Computed values

crystal, symmetry, experiment, functional, remark, volume [Å³ per atom]
SbInO3, R3c, -, MACE-MPA-0 (machine-learned potential), -, 16
La3O8, P-31m, -, r2SCAN meta-GGA, -, 17
CsKO8Br2, R-3m, -, DFT (PBEsol), -, 19
TaNbW2, P4/mmm, -, r2SCAN meta-GGA, -, 17
V3Te, Pm-3n, -, r²SCAN-L, -, 15
Nb3TaCo4Si4, Pmm2, -, HSE06 hybrid DFT, doubtful, 14
RbLiZnSe2, I-4m2, -, DFT (PBEsol), -, 24
Cd2HgZn2Se5, R3m, -, MACE-MPA-0 (machine-learned potential), -, 28
FePtNi4, P2/m, -, HSE06 hybrid DFT, -, 12
Ta5Tl3, Cmmm, -, DFT (PBEsol), -, 19
Cs4TeSSe4, Cm, -, MACE-MPA-0 (machine-learned potential), -, 42
RuRh2Ga3, P4/mmm, -, DFT (PBEsol), -, 13
SrCa2V2O8, C2/m, -, DFT (PBEsol), -, 13
PtPd3Te8, P-3m1, -, DFT (PBEsol), -, 24
Y4Ir2Pd, R-3m, -, DFT (PBEsol), -, 22
MgYAu2, P4/mmm, -, HSE12s, -, 21
CuAuInAlTe4, I-4, -, r2SCAN meta-GGA, -, 30
HfTi2C3, I4/mmm, -, r2SCAN meta-GGA, -, 11
Pt5ZnAl2, Cmmm, -, r2SCAN meta-GGA, -, 15
Ti2CSb, P6_3/mmc, -, r2SCAN meta-GGA, -, 15
AgSbH4F2, I4/mmm, -, SevenNet-0 (machine-learned potential), -, 15
LaPd4In2, I4/mmm, -, vdW-DF2, -, 22
Cs4RbCuSb2, R-3m, -, r2SCAN meta-GGA, -, 44
Co4P4TeSe3, Pc, -, HSEsol, -, 15
LaNi3PtGa6, Amm2, -, HSE06 hybrid DFT, -, 16
magnesium silicide, Fm-3m, volume 21.34 Å³/atom (diffraction), N12, -, 20
Rh3Ga, Pmmn, -, PET-OMat-S (machine-learned potential), -, 14
K2BF6, Cm, -, PET-MAD-S 1.6 (machine-learned potential), -, 15
SmPtSi, I41md, -, DFT (PBEsol), -, 21
Na4MoN2SO, P1, -, PET-MAD-S 1.6 (machine-learned potential), -, 17
Rh3Pt4, Fmmm, -, r2SCAN meta-GGA, -, 15
Co2NiCu2, I4mm, -, EAM (force field), -, 11